Sr4Zn (space group I4/mmm), +2.4% biaxial strain in the (100) plane, other dimensions held / LDA / calculated band gap Eg 0.00 eV
Ta2MnPt9 (space group P4/mmm, tetragonal), on the lattice of Zr2MnPt9 / HSE06 / calculated band gap Eg 0.00 eV
TaPb2 (space group Fddd, orthorhombic) / WC / calculated band gap Eg 0.00 eV
V2Ti2O7 (space group Fd-3m, cubic), on the lattice of Al2Ti2O7 / HSE06 / calculated band gap Eg 2.39 eV
Pb6SSeTe4 (space group Cm, monoclinic) / r2SCAN+rVV10 / calculated band gap Eg 0.78 eV
Ca2MoO5 (space group C2, monoclinic), -2.25% biaxial strain in the (001) plane / PBEsol0 / calculated band gap Eg 5.30 eV
Pd5Li2Sb (space group I4/mmm) / HSE06 / calculated band gap Eg 0.00 eV
Bi2Sb4Se9 (space group P-1, triclinic) / HSE06+D3(BJ) / calculated band gap Eg 0.49 eV
C5H6N2O5 (space group P-1, triclinic), -1.2% biaxial strain in the (001) plane / HSE06+D3(BJ) / calculated band gap Eg 3.56 eV
ScTa2In4 (space group I4/mmm, tetragonal) / HSE06 / calculated band gap Eg 0.00 eV
K2MgCl2I2 (space group I4/mmm, tetragonal), at 1 GPa / HSE06 / calculated band gap Eg 4.83 eV
MnCrP2 (space group P6_3/mmc, hexagonal) / AM05 / calculated band gap Eg 0.00 eV
ordered In0.5Ga2.5BN4 (space group R3m, rhombohedral) / PBEsol / calculated band gap Eg 0.87 eV
ordered W0.6Mo0.4Ru (space group P4/mmm, tetragonal) / HSE06 / calculated band gap Eg 0.00 eV
wolframite-type nickel molybdate (space group P2/c, monoclinic) / HSE06 / calculated band gap Eg 3.10 eV [expt.: band gap 1.7 eV (polycrystal, 295 K, optical reflectance edge)]
La3S4 (space group R-3m) / HSE06 / calculated band gap Eg 0.00 eV
Ga2AlB2As5 (space group Cm, monoclinic), +1% biaxial strain in the (010) plane, other dimensions held / LDA / calculated band gap Eg 0.56 eV
ordered SnZnSe0.5Te1.5 (space group P3m1, trigonal) / r2SCAN+rVV10 / calculated band gap Eg 0.61 eV
SrCd5P4 (space group P-3m1, trigonal) / HSEsol / calculated band gap Eg 0.46 eV
Fe5Ni6Al (space group Immm) / BLYP / calculated band gap Eg 0.00 eV
Y3LuS4Te2 (space group P-1), P-1 order with 36% unlike pairs / HSE06 / calculated band gap Eg 2.58 eV
ordered InAs0.5Sb0.5 (space group F-43m, cubic) / HSE06 / calculated band gap Eg 0.00 eV [expt.: InAs0.5Sb0.5 (alloy, zinc blende, F-43m): band gap 0.11 eV (film, 5 K, magneto-infrared transmission)]
Nd2InNO3 (space group I4mm, tetragonal) / PBEsol+U+SOC / calculated band gap Eg 1.13 eV
Sr4CoNi3Ga8 (space group Cm) / PBEsol / calculated band gap Eg 0.00 eV
Na2PtO3 (space group C2/m, monoclinic) / LDA / calculated band gap Eg 1.36 eV
Ba2BiTaO6 (space group R-3), at 2 GPa / HSE06 / calculated band gap Eg 3.56 eV [expt.: Ba2BiTaO6 (R-3): band gap 3.2 eV (film, 40 nm, optical absorption)]
α-PbO (space group P4/nmm), +1% uniaxial strain along [100] / LDA / calculated band gap Eg 1.04 eV [expt.: unstrained PbO (α-PbO litharge, tetragonal, P4/nmm): band gap 1.92 eV]
Zr4BN3 (space group Pm-3m, cubic), at 4 GPa / HSE06 / calculated band gap Eg 0.00 eV
Cs2TaOBr5 (space group I4mm), at 1.5 GPa / HSE06 / calculated band gap Eg 2.98 eV
Cu7Cd (space group Fm-3m), on the lattice of Cu7In / PBEsol / calculated band gap Eg 0.00 eV
ordered CuIn0.25Ga0.25Al0.5S2 (space group Amm2, orthorhombic), -1% uniaxial strain along [100] / LDA / calculated band gap Eg 0.66 eV
Fe4Pt5Ni (space group P4/mmm, tetragonal), at 6 GPa / optPBE-vdW / calculated band gap Eg 0.00 eV